DFT results

rhombohedral Cd2Pb3Se5 (R-3m) | MACE-MPA-0 (machine-learned potential) | atomic volume: 27.3 Å³/atom
tetragonal LiO2Br (P42/ncm) | rev-vdW-DF2 | atomic volume: 14.1 Å³/atom
triclinic V3Se4 (P-1), -0.75% uniaxial strain along [001] | DFT (PBEsol) | atomic volume: 17.0 Å³/atom [experiment: unstrained V3Se4 (C2/m): volume = 18.24 Å³/atom (diffraction)]
triclinic MgCaP2Te3Se3 (P1) | DFT-LDA | atomic volume: 26.4 Å³/atom
tetragonal CuCoTa2 (I4/mmm) | EAM (force field) | atomic volume: 13.9 Å³/atom
tetragonal AlPbPt6 (P4/mmm) | SCAN | atomic volume: 15.5 Å³/atom
Pb3Se4 (C2/m) | PET-OMAD-S (machine-learned potential) | atomic volume: 29.6 Å³/atom
Ti2AlN (P63/mmc) | r2SCAN+rVV10 | atomic volume: 13.0 Å³/atom